Calculated properties

We ran GGA-PBEsol on Co3Si (I4/mmm) and found that its net moment is 0.7 μB per atom. When a neutral Sn vacancy (site 3 of 3) in Sn4Ge4SSe7 (Pm) (32 atoms per supercell) is calculated with r²SCAN+rVV10, the mean outward shift of the defect site's first shell of neighbours is 0.033 Å and the largest shift of a host atom is 0.643 Å. We ran DSH on a neutral Cu vacancy in CuLa2LiO2S2 (P-4m2) (32 atoms per supercell) (remark: doubtful) and found that its net spin moment of the cell is 0.250 μB and its largest spin moment on one atom is 0.026 μB. We ran DFT-LDA on a neutral Sc-on-Mg antisite in MgScPt (Pnma) (24-atom cell, from the pure elements) (remark: doubtful: it includes the strain energy of another functional's geometry) and found that its defect formation energy is -0.2 eV. We ran SG4 on the (10-11) surface of PdAu2 (R-3m) (3.7 Å film) (remark: doubtful: it includes the strain energy of another functional's geometry) and found that its surface energy is 1.6 J/m². When a (010)-oriented surface of Co2Sc7S2 (Imm2) (13.5 Å slab) is calculated with HSE12s, the theoretical band gap is 0.0 eV. When neutral H at an interstitial site in MgCaSb2 (Pmmn) (32 atoms per supercell) is calculated with DFT-LDA, the theoretical gap between filled and empty levels is 0.000 eV. We ran r²SCAN on a neutral Zn vacancy (site 3 of 3) in Zr4NbZn5 (P4/mmm) (40-atom cell, from the pure elements) and found that its defect formation energy is 1.9 eV. We ran r²SCAN on a slab model of the (001) surface of ScSe2 (≈10 Å thick, Se → Te substitution at the outermost Se sites) and found that its theoretical band gap is 0.6 eV. When Sc2MgGe2 (P4/mbm) is calculated with PET-OMat-S (machine-learned potential), the shear modulus (Hill average) is 54.22 GPa, the Young's modulus (Hill average) is 133.5 GPa, the elastic constant C11 is 140.2 GPa, the elastic constant C12 is 44.52 GPa, the elastic constant C13 is 63.58 GPa and the elastic constant C33 is 121.5 GPa. When a nanosheet of ZrSSe (P2/m) (N = 2 layers) is calculated with r²SCAN+D3(BJ), the electron affinity is 5.3 eV. In the lab, undoped HgO (Pnma) shows a band gap of 2.2 eV (at an unstated temperature). When Al at the Hg position in mercury oxide (C2/c) (substitution level 1/18) is calculated with DFT-LDA, the theoretical widest gap near the Fermi level is 0.936 eV and the theoretical gap between filled and empty levels is 0.000 eV. When a neutral O vacancy (next to 1 Cd and 3 Zn) in CdZn5O6 (C222) (24-atom cell, from the pure elements) is calculated with MACE-MPA-0 (machine-learned potential), the defect formation energy is 3.7 eV. When V substituting for Mo (next to 4 S and 2 Te) in a sheet of Mo2S3Te (1 in 12) is calculated with r²SCAN, the lattice constant a is 3.283 Å, the lattice constant b is 5.652 Å, the height between the outermost atoms is 3.481 Å, the mean distance from the doped site to its 6 nearest neighbours is 2.466 Å and the change in area per atom is 0.525 %. When a neutral As vacancy (6-fold site) in CdCa2As2 (Cmc2_1) (30-atom cell, μi = μi(pure element)) is calculated with mBEEF (remark: doubtful: it includes the strain energy of another functional's geometry), the defect formation energy is 2.6 eV. When Sc2Ru3Al (Cmmm) is calculated with r²SCAN, the density of states within about 0.2 eV of the Fermi level is 0.776 states/eV per atom. When a neutral Mo vacancy in AlMoTiN (P-3m1) (32-atom cell, μi = μi(pure element)) is calculated with r²SCAN, the defect formation energy is 0.5 eV. When vanadium at the Sr position in rock-salt strontia (substitution level 1/16) is calculated with PBEsol+SOC, the net spin moment of the cell is 3 μB, the largest spin moment on one atom is 2.458 μB and the largest orbital moment on one atom, in size is 0.043 μB. We ran r²SCAN on the (001) surface of Co2Pt2Cu3 (C2/m) (11.9 Å film) and found that its surface energy is 2.0 J/m². When a (110)-oriented surface of Ga3PtRu2 (P4/mmm) (8.6 Å slab) is calculated with GGA-PBEsol, the surface energy is 1.6 J/m². We ran r²SCAN+rVV10 on Pb at the Cr position in TaCrCa2O6 (C2/m) (substitution level 1/4) (remark: not the ground state) and found that its substitution energy is 6.1 eV. We ran HSE on Cu at the Cd position in Zn2CdTe3 (Cc) (substitution level 1/6) and found that its theoretical widest gap near the Fermi level is 1.848 eV and its theoretical gap between filled and empty levels is 0.000 eV. When the (100) surface of Mg4PtCu (I422) (12.8 Å film) is calculated with optB88-vdW, the theoretical band gap is 0.0 eV. When Al3PdSr (I4mm) is calculated with HSE (remark: doubtful: it includes the strain energy of another functional's geometry), the energy of formation is -0.6 eV per atom. We ran EAM (force field) on Cu2Ni3Co (P4mm) and found that its volume is 11 Å³ per atom. We ran HSE on a (0001)-oriented surface of tin ditelluride (P-3m1) (5.7 Å slab) (remark: doubtful: it includes the strain energy of another functional's geometry) and found that its surface energy is 0.0 J/m². When a neutral S interstitial in ZrSn4S7Se3 (P3m1) (45-atom cell, from the pure elements) is calculated with PET-OMat-S+D3(BJ) (machine-learned potential), the defect formation energy is 0.7 eV. When a (100)-oriented surface of ordered Hf0.4Zr0.6C (C2/m) (19.0 Å slab) is calculated with r²SCAN+SOC, the work function is 3.6 eV. We ran r²SCAN+D3(BJ) on Cl at the S position in CdMgSTe (I2_12_12_1) (substitution level 1/8) and found that its theoretical widest gap near the Fermi level is 1.706 eV and its theoretical gap between filled and empty levels is 0.000 eV. When Sr2RhZn (R3m) is calculated with r²SCAN+SOC, the density of states within about 0.4 eV of the Fermi level is 0.584 states/eV per atom. We ran GGA-PBEsol on In4CdSb4S (R3m) and found that its lowest optical phonon at the zone centre (negative if imaginary) is 23.79 cm⁻¹. We ran GGA-PBEsol on Br at the S position in chalcopyrite CuBS2 (substitution level 1/16) (remark: doubtful) and found that its net spin moment of the cell is 0.181 μB and its largest spin moment on one atom is 0.028 μB.